Computed values

| formula | symmetry | system | method | remark | result | measured |
|---|---|---|---|---|---|---|
| AgCNS | Pnnm | Se(N), 1 in 8 | HSE | - | computed max. energy gap near E_F 1.944 eV; computed energy of the lowest unoccupied state relative to the highest occupied state 1.944 eV; net μ_spin per cell 1 μB; maximum spin magnetic moment on a single atom 0.373 μB | AgCNS (C2/c): band gap = 3.4 eV (powder, nanostructure, diffuse reflectance) |
| perovskite manganese titanate | - | - | GGA-PBEsol | not the ground state | maximum spin magnetic moment on a single atom 3.948 μB | MnTiO3 (I, R-3): ordered moment = 4.55 μB (for Mn, neutron diffraction) |
| NbPd4 | I4/m | (100) surface, 6.2 Å film | r2SCAN+rVV10 | - | density of states within about 0.2 eV of the Fermi energy 0.837 states/eV per atom | - |
| NaLi2Nb3Rh3In3 | Imm2 | - | r²SCAN | - | enthalpy of formation -0.32 eV per atom | - |